zinc-blende CdSe (F-43m), +1% uniaxial strain along [110], other dimensions held by PBE0 -> computed energy gap 2.00 eV [observed: unstrained CdSe (zincblende, F-43m): band gap 1.7 eV (300 K)]
GaAs (gallium arsenide) (P6$_{3}$/mmc) by PET-OMat-S (machine-learned potential) -> E$_{form}$ 0.00 eV atom⁻¹ [observed: GaAs (F-43m): formation enthalpy -71 kJ/mol (298 K)]
Cd$_{2}$AsI (R-3m) by PBE -> E$_{form}$ -0.23 eV atom⁻¹
tetragonal PbTiO$_{3}$ (P4mm), +1.5% biaxial strain in the (001) plane by PBEsol -> volume per atom 12.5 A^3/atom [observed: unstrained PbTiO3 (P4mm): volume 12.68 Å³/atom (298 K, diffraction)]
AgCrSe$_{2}$ (silver chromium selenide) (R3m), -0.5% biaxial strain in the (0001) plane by PBE0 -> magnetic moment per atom 0.75 Bohr magnetons per atom [observed: unstrained AgCrSe2 (hexagonal delafossite-type, polar R3m): saturation moment per atom 0.7 μB (single crystal, in a saturating field, pulsed-field magnetization)]
Ti$_{3}$TaO$_{8}$ (titanium tantalum oxide) (Immm) by PBE -> magnetic moment per atom 0.07 Bohr magnetons per atom
CaCdZnS3 (P3m1), +2% biaxial strain in the (0001) plane by PBE -> strain energy 4.632 meV atom⁻¹, ⟨σ$_{∥}$⟩ (tension positive) 1.543 GPa
Al3B4N6P (Imm2), +1% biaxial strain in the (100) plane by PBE -> volume per atom 8.7 A^3/atom